Simulation summary

With HSE06 hybrid DFT, we obtain for Ba3GeSe5 [I4/mcm] a calculated band gap of 1.79 eV.
Calculations on CuAlSnSe4 [No. 82] ((001) plane strained biaxially by -1%) with LAK yield a volume of 26.1 Å³/atom.
Calculations on SrCaAu2Ga2 [P-3m1] (+0.75% uniaxial strain along [1-100]) with HSE06 hybrid DFT yield a volume of 23.5 Å³/atom.
With DFT (PBEsol), we obtain for ZrTiSi [No. 129] a density of states within about 0.2 eV of the Fermi level of 0.849 states/eV per atom, a shear modulus (Hill average) of 67.50 GPa, a Young's modulus (Hill average) of 174.8 GPa, an elastic constant C11 of 184.5 GPa, an elastic constant C12 of 137.0 GPa and an elastic constant C13 of 85.48 GPa.
With DFT (PBEsol), we obtain for TiRh2Al [P4/mmm] (remark: doubtful: the cell is unstable against strain in DFT) an elastic constant C11 of 204.0 GPa, an elastic constant C12 of 239.1 GPa, an elastic constant C13 of 162.2 GPa, an elastic constant C33 of 333.4 GPa and an elastic constant C44 of 85.95 GPa.
In the lab, Co2MnGa (Fm-3m) shows a highest zone-centre phonon of 260 cm⁻¹ (film, room-temperature infrared reflectance and transmittance). Calculations on full-Heusler Co2MnGa ((111) plane strained biaxially by +1%) with r2SCAN meta-GGA (remark: without LO-TO splitting) yield a top optical phonon of 278 cm-1.
With r2SCAN meta-GGA, we obtain for CuScTe2 [No. 122] a calculated smallest direct gap of 1.314 eV.
Calculations on Ag6As2O6SeS [No. 146] with MACE-MPA-0 (machine-learned potential) yield a volume of 18.6 Å³/atom.
With DFT (PBEsol), we obtain for Sc4B2SbTe [No. 187] (at the lattice parameters of Sc4C2SbTe) a mean distance to the nearest neighbour of 2.508 Å and a mean distance from the B site to its 6 nearest neighbours of 2.380 Å.
With HSE06 hybrid DFT, we obtain for MgIn3O [No. 221] (at the lattice parameters of MgY3O) a lowest optical phonon at the zone centre (negative if imaginary) of -161.0 cm⁻¹.
With r2SCAN+D3(BJ), we obtain for Pd5SnSe2 [I4/mmm] an energy of formation of -0.42 eV/atom.
Calculations on LaIrSi3 [No. 107] with HSE06 hybrid DFT yield an energy of formation of -0.96 eV/atom.